Computed values

When Cd2Hg2S3Te [R3m] is calculated with PET-OMat-S (machine-learned potential), the V/N is 29 Å^3/atom.
When Ti2S [P-3m1] is calculated with optB88-vdW, the V/N is 16 Å^3/atom. Experimentally, Ti2S (Pnnm) has a volume of 14.72 Å³/atom (diffraction).